DFT results

Within rev-vdW-DF2, hexagonal SrNiO3 (P63/mmc) is found to have an atomic volume of 11.9 Å³ per atom. Within HSE12, TiAu4 (I4/m) is found to have an atomic volume of 16.8 Å³ per atom. ordered Hf0.5Zr0.5N (C2/m) was studied in r²SCAN, where its atomic volume equals 11.8 Å³ per atom. CoPd2Ni9 (I4/mmm) (I4/mmm-ordered, unlike-pair fraction 67%) was studied in r²SCAN, where its atomic volume equals 11.4 Å³ per atom. ordered FeSn0.8Si0.2 (P4/mmm) was studied in GGA-PBEsol, where its atomic volume equals 13.8 Å³ per atom. Within r²SCAN, MgYRh2Ga2 (P-3m1) is found to have an atomic volume of 17.6 Å³ per atom. Within r²SCAN, Cs2InF5 (P4/mmm) (under biaxial strain of -0.75% in the (001) plane) is found to have an atomic volume of 23.2 Å³ per atom. Within r²SCAN, Cs3NbO4 (Imm2) (under biaxial strain of -0.75% in the (001) plane) is found to have an atomic volume of 25.9 Å³ per atom. Within GGA-PBEsol, ordered Zn0.6Cd0.4S0.4Te0.6 (Cm) is found to have an atomic volume of 26.4 Å³ per atom. Within r²SCAN, WO3 (Pbcn) is found to have an atomic volume of 13.5 Å³ per atom. When WO3 (P21/c) is measured, the volume is 13.24 Å³/atom (diffraction). HfZr2PtAu2Al3 (Amm2) (-4.5% biaxial strain in the (001) plane) was studied in SevenNet-0 (machine-learned potential), where its atomic volume equals 18.3 Å³ per atom. Within HSE12s, ScCuAlSn (Pmmm) is found to have an atomic volume of 18.1 Å³ per atom. Within r²SCAN, ordered Pb2ZnSe1.5Te1.5 (C2/m) (P = 1.5 GPa) is found to have an atomic volume of 28.3 Å³ per atom. SrCu2O3 (Pmmn) was studied in PET-OMat-S (machine-learned potential), where its atomic volume equals 13.7 Å³ per atom. In2NbSbO8 (P2) was studied in GGA-PBEsol, where its atomic volume equals 12.1 Å³ per atom. rock-salt YbAs was studied in r²SCAN, where its atomic volume equals 24.1 Å³ per atom. As measured, it has a volume of 23.12 Å³/atom (diffraction).